| formula | symmetry | case | functional | remark | volume per atom [Å3/atom] | experimental value |
|---|---|---|---|---|---|---|
| LiLaW<sub>2</sub>O<sub>8</sub> | I-4 | - | PET-OMAD-S (machine-learned potential) | - | 13.5 | - |
| ReW3S8 | Pmm2 | - | PBE+D3(BJ) | - | 17.3 | - |
| monoclinic Ga<sub>2</sub>O<sub>3</sub> | - | -1% isotropic strain within the (100) plane | PET-OMAD-S (machine-learned potential) | - | 10.5 | unstrained Ga2O3 (C2/m): volume = 10.44 Å³/atom (273 K, diffraction) |
| Sn<sub>4</sub>SSe<sub>3</sub> | Cc | - | rVV10 | doubtful: the k-mesh, or the interpolation on it, may be too coarse | 27.8 | - |
| NbHfSr2O6 | P4/mmm | - | SevenNet-l3i5 (machine-learned potential) | - | 14.0 | - |
| Cd<sub>5</sub>ZnP<sub>2</sub>BiAs | Amm2 | -1.5% isotropic strain within the (001) plane | PBEsol | - | 23.9 | - |
| Ga<sub>4</sub>Se<sub>3</sub>S | P3m1 | - | PET-MAD-S 1.6+D3(BJ) (machine-learned potential) | - | 23.6 | - |
| wurtzite CdSe | - | - | LDA | - | 26.9 | volume = 28.05 Å³/atom (diffraction) |
| TiS2 | I-42d | - | PBEsol | - | 24.1 | TiS2 (C2/m): volume = 39.12 Å³/atom (diffraction) |
| GeSiCSn | P3m1 | at 1 GPa | rev-vdW-DF2 | - | 18.2 | - |
| ScCdInO<sub>4</sub> | R3m | at 3 GPa | PET-MAD-S 1.6 (machine-learned potential) | - | 13.4 | - |
| niccolite (NiAs) | - | at 10 GPa | PBEsol | - | 13.1 | NiAs (P63/mmc) at ambient pressure: volume = 14.07 Å³/atom (diffraction) |
| HfTi<sub>3</sub>O<sub>8</sub> | C222 | at 16 GPa | PBEsol | - | 11.1 | - |
| HfZrO<sub>4</sub> | P4/mmm | - | SevenNet-l3i5 (machine-learned potential) | - | 11.1 | - |
| Ce2HfO6 | Immm | +2% uniaxial strain along [100] | PBEsol | - | 12.3 | - |
| Li<sub>6</sub>CSe | P-6m2 | at 6 GPa | r2SCAN | - | 11.6 | - |
| TaNbO<sub>5</sub> | Pmc2<sub>1</sub> | - | PBEsol | - | 17.3 | - |
| InScN<sub>2</sub> | Cm | - | PBEsol | - | 14.7 | - |
| ZrTiPd<sub>2</sub>Sn<sub>2</sub> | P-4m2 | - | PET-MAD-S 1.6 (machine-learned potential) | - | 20.5 | - |
| wurtzite BP | - | - | r2SCAN | - | 11.6 | BP (F-43m): volume = 11.68 Å³/atom (diffraction) |
| TiSi | Cmmm | +0.75% isotropic strain within the (001) plane | PBEsol | - | 14.2 | - |
| PdPt<sub>2</sub> | Immm | - | EAM (force field) | - | 14.8 | - |
| Sb2TiAlO6 | Pmm2, No. 25 | at 5 GPa | PBEsol | - | 11.5 | - |
| 4H-Ge | P6<sub>3</sub>/mmc | initial symmetry P63/mmc | PBEsol | - | 23.0 | Ge (Fd-3m): volume = 22.64 Å³/atom (298 K, diffraction) |